Calculated properties

Within revPBE, CuCoAl2 (I4/mmm) is found to have a volume of 12.7 Å³ per atom.
Within PBE, YScInAlO₆ (R3) (+1.5% [11̄00] uniaxial strain) is found to have a volume of 12.1 Å³ per atom.
ZrS2 (P42/nmc) was studied in PBE, where its volume equals 20.8 Å³ per atom.
Within PET-MAD-S 1.6+D3(BJ) (machine-learned potential), alpha-cesium lead iodide (under 3 GPa pressure) is found to have a volume of 43.8 Å³ per atom. Experiment gives CsPbI3 (Pnma) at ambient pressure a volume of 44.39 Å³/atom (293 K, diffraction).
BiSi₃ (Im3̄m) (+2% biaxial strain parallel to (001)) was studied in WC, where its volume equals 21.4 Å³ per atom.
Within PBE+U, Li₅Co₂Fe₅O₁₂ (C2) is found to have a volume of 9.4 Å³ per atom.
Within PET-OMAD-S (machine-learned potential), TaMoN₂ (P3m1) is found to have a volume of 10.2 Å³ per atom.
Within PET-MAD-S 1.6 (machine-learned potential), LuNaSSe (I4₁md) (+0.5% [110] uniaxial strain) is found to have a volume of 22.5 Å³ per atom.
ordered Ba₀.₅Sr₀.₅Hf₀.₅Ti₀.₅O₃ (Pmmm) (-3% [001] uniaxial strain) was studied in AM05+U, where its volume equals 13.1 Å³ per atom.
Within r2SCAN, Th₅Sb₃ (P6₃/mcm) (under 8 GPa pressure) is found to have a volume of 28.3 Å³ per atom.
Within EAM (force field), FeCo₆Pt₇ (P4/mmm) (under 2.5 GPa pressure) is found to have a volume of 12.7 Å³ per atom.
TiWN₂ (P6̄m2) was studied in r2SCAN, where its volume equals 10.0 Å³ per atom.
Within r2SCAN, YSc₂N₃ (P3̄m1) is found to have a volume of 12.5 Å³ per atom.
Within r2SCAN, GaAl₅P₃As₃ (P3m1) is found to have a volume of 21.7 Å³ per atom.
Within r2SCAN, CaZn₃O₄ (Amm2) is found to have a volume of 13.1 Å³ per atom.
CdSnO₂ (P2₁/m) (under 6 GPa pressure) was studied in PET-MAD-S 1.6+D3(BJ) (machine-learned potential), where its volume equals 15.2 Å³ per atom.